Calculated properties

vdW-DF2 predicts that KSb$_{5}$S$_{8}$ in Pc has a cell volume per atom of 30.0 Å^3/atom. LAK predicts that quartz-type gallium(III) arsenate has a cell volume per atom of 13.8 Å^3/atom. Measurements on GaAsO4 (P3121) find a volume of 13.63 Å³/atom (293 K, diffraction). rev-vdW-DF2 predicts that LiNO3 in R-3c has a cell volume per atom of 9.6 Å^3/atom. PET-MAD (a learned potential that was trained on r2SCAN), at its own relaxed structure and not DFT's gives C14 YOs2 in P63/mmc a cell volume per atom of 17.9 Å^3/atom. vdW-DF3-opt2 predicts that lillianite Pb$_{3}$Bi$_{2}$S$_{6}$ has a cell volume per atom of 25.9 Å^3/atom. In the lab, it shows a volume of 25.89 Å³/atom (diffraction). r2SCAN+rVV10 gives K2Au2SnS4 in P-1 a cell volume per atom of 26.4 Å^3/atom. When it is measured, the volume is 26.85 Å³/atom (diffraction). rev-vdW-DF2 predicts that Mg$_{3}$Al$_{2}$Si$_{3}$O$_{12}$ in Ia$\bar{3}$d has a cell volume per atom of 9.5 Å^3/atom. Measurements on it find a volume of 9.36 Å³/atom (30 K, diffraction). r²SCAN predicts that Ba$_{3}$ThSe$_{7}$ in Imm2 has a cell volume per atom of 32.1 Å^3/atom. rev-vdW-DF2 gives Na$_{2}$CdGe$_{2}$S$_{6}$ in Cc a cell volume per atom of 24.1 Å^3/atom. When it is measured, the volume is 23.93 Å³/atom (293 K, diffraction). revPBE+D3 gives CdCl2 in R-3m a cell volume per atom of 24.8 Å^3/atom. As measured, CdCl2 (R-3m) has a volume of 24.94 Å³/atom (diffraction). RPBE predicts that tellurium(IV) chloride in C2/c (remark: it relaxed far from the starting structure) has a cell volume per atom of 46.2 Å^3/atom. In the lab, it shows a volume of 30.23 Å³/atom (diffraction). PBE+D3 gives pyrochlore ytterbium dititanate a cell volume per atom of 11.5 Å^3/atom. As measured, Yb2Ti2O7 (Fd-3m) has a volume of 11.48 Å³/atom (293 K, diffraction). rVV10 predicts that H3PO4 in P21/c has a cell volume per atom of 9.8 Å^3/atom. As measured, it has a volume of 9.01 Å³/atom (295 K, diffraction). PET-OMat (a learned potential that was trained on PBE), at its own relaxed structure and not DFT's predicts that B2 YAu has a cell volume per atom of 23.4 Å^3/atom. In experiments on it, the volume is 22.54 Å³/atom (diffraction). RPBE gives Ti$_{3}$GeC$_{2}$ in P6$_{3}$/mmc a cell volume per atom of 12.6 Å^3/atom. GGA-PBEsol predicts that Re$_{2}$C in P6$_{3}$/mmc has a cell volume per atom of 11.4 Å^3/atom. r2SCAN+D4 gives γ-copper monobromide a cell volume per atom of 22.3 Å^3/atom. When it is measured, the volume is 23.03 Å³/atom (diffraction). GGA-PBE gives rock-salt sodium fluoride a cell volume per atom of 13.0 Å^3/atom. When it is measured, the volume is 12.49 Å³/atom (341 K, diffraction). LDA gives Bi$_{6}$Cu$_{3}$S$_{10}$I in Pnma a cell volume per atom of 22.5 Å^3/atom. Experiment gives it a volume of 23.98 Å³/atom (296 K, diffraction). B3LYP predicts that CuV$_{2}$S$_{4}$ in Fd$\bar{3}$m has a cell volume per atom of 18.3 Å^3/atom. GGA-PBEsol predicts that spinel cadmium selenochromite has a cell volume per atom of 21.8 Å^3/atom. In the lab, it shows a volume of 22.12 Å³/atom (diffraction). optB86b-vdW gives MoBr3 in Pmmn a cell volume per atom of 28.3 Å^3/atom. When it is measured, the volume is 28.53 Å³/atom (diffraction). r²SCAN predicts that vacancy-ordered double perovskite dicesium tin hexaiodide has a cell volume per atom of 46.2 Å^3/atom. Measurements on Cs2SnI6 (Fm-3m) find a volume of 43.67 Å³/atom (293 K, diffraction). vdW-DF2 gives TiMn2 in P63/mmc a cell volume per atom of 13.3 Å^3/atom. Measurements on TiMn2 (P63/mmc) find a volume of 13.38 Å³/atom (diffraction).